Calculated properties

Ca3Mg2Cu2As4 (P-3m1, No. 164)
functional: r²SCAN
electron band mass: 0.43 m0

SmCuO3 (Pm-3m, No. 221)
functional: GGA-PBEsol
crystallographic density Dx: 8.119 g/cc
⟨dNN⟩: 2.041 angstrom
cell parameter a: 3.770 angstrom
avg. NN distance at the Sm site (12 neighbors): 2.666 angstrom

UNi2Si2 (I4/mmm, No. 139)
functional: HISS
magnetic moment per atom: 0.00 μB/atom

In3AlN3P (P3m1, No. 156)
functional: LDA
density of states N(E) averaged over approximately EF ± 0.2 eV: 0.086 states/eV per atom

CaFeO2 (P4/mmm, No. 123)
functional: r²SCAN
volume: 11.9 Å³ per atom
measured: volume 12.69 Å³/atom (diffraction)

ordered MoSSe0.5Te0.5, freestanding sheet, +1.6% biaxial strain in its plane
functional: HSE
remark: doubtful
EA: 4.40 eV

ordered GeS0.5Te0.5 (R3m, No. 160)
functional: GW (G0W0 from PBE)
calculated Eg (direct): 0.341 eV

Ag7Ge (Fm-3m, No. 225), +1% biaxial strain in the (001) plane, other dimensions held
functional: LDA
calculated Eg: 0.00 eV

K4HgP2 (R-3m, No. 166), +0.5% biaxial strain in the (11-20) plane
functional: r²SCAN
cell parameter along the c axis: 27.27 angstrom
crystallographic density Dx: 2.759 g/cc
⟨dNN⟩: 2.919 angstrom
shortest P–neighbor distance in the first coordination shell: 2.398 angstrom
distance from phosphorus to the furthest atom in its first coordination sphere: 2.398 angstrom
lattice strain perpendicular to the (11-20) planes: -0.300 %
measured: unstrained K4HgP2 (R-3m): c = 26.977 Å (single crystal, single-crystal X-ray diffraction)

Mo3Co3Pt2 (Pmm2, No. 25)
functional: GGA-PBEsol
ΔHf: 0.03 eV atom⁻¹

SnCd4SSe4 (R3m, No. 160)
functional: HSE
density of states N(E) averaged over approximately EF ± 0.2 eV: 0.057 states/eV per atom

CrWB8 (Pmn21, No. 31)
functional: rSCAN
density of states N(E) averaged over approximately EF ± 0.4 eV: 0.113 states/eV per atom

ordered Mg0.125Cd0.5Zn0.375S (P3m1, No. 156), -1.6% uniaxial strain along [0001]
functional: GGA-PBEsol
electron band mass: 0.15 m0

InNbO4 (P2/c, No. 13), -1% biaxial strain in the (001) plane
functional: AM05
calculated Eg: 3.19 eV

TeO2 (Fdd2)
functional: GGA-PBEsol
electron band mass: 1.05 m0

Zr2B3 (Cmcm, No. 63), +1% uniaxial strain along [001]
functional: GGA-PBEsol
volume: 11.4 Å³ per atom

Ba2MnO3 (P-3m1, No. 164)
functional: PBEsol+SOC
calculated Eg: 0.67 eV

MgAl2Ga (I-4m2), on the lattice of MgIn2Ga
functional: LDA
density of states N(E) averaged over approximately EF ± 0.2 eV: 0.423 states/eV per atom
mean Fermi velocity ⟨vF⟩: 11.89 10⁵ m/s

Ce2HfN2S2 (I4/mmm, No. 139)
functional: r²SCAN
density of states N(E) averaged over approximately EF ± 0.2 eV: 0.842 states/eV per atom
DOS spin polarization near EF: 99.46 %
maximum local spin moment: 0.960 μB

MnBiO (R-3m, No. 166)
functional: PBEsol+DMFT
largest lasting magnetic moment of any d shell in the paramagnetic regime: 4.713 μB
instantaneous d-shell moment (maximum over sites): 4.745 μB

U2CoS5 (C2/c, No. 15), +4.5% biaxial strain in the (001) plane
functional: GGA-PBEsol
cell parameter a: 14.75 angstrom
lattice constant b: 6.026 angstrom
cell parameter along the c axis: 6.684 angstrom
crystallographic density Dx: 7.840 g/cc
⟨dNN⟩: 2.475 angstrom
shortest S–neighbor distance in the first coordination shell: 2.368 angstrom

Pb2H3Br (P-3m1)
functional: r²SCAN
remark: without LO-TO splitting
highest optical phonon frequency at Γ: 876 cm⁻¹

Pb2CdS3 (I4/mmm, No. 139), +1% biaxial strain in the (110) plane
functional: HSE
cell parameter a: 4.184 angstrom
cell parameter along the c axis: 17.45 angstrom
crystallographic density Dx: 6.774 g/cc
⟨dNN⟩: 2.667 angstrom
shortest S–neighbor distance in the first coordination shell: 2.586 angstrom
distance from sulfur to the furthest atom in its first coordination sphere: 3.392 angstrom

ScInS2 (P63/mmc, No. 194), +0.5% biaxial strain in the (10-10) plane
functional: GGA-PBEsol
strain energy: 0.281 meV per atom
average in-plane stress (tensile positive): 0.590 GPa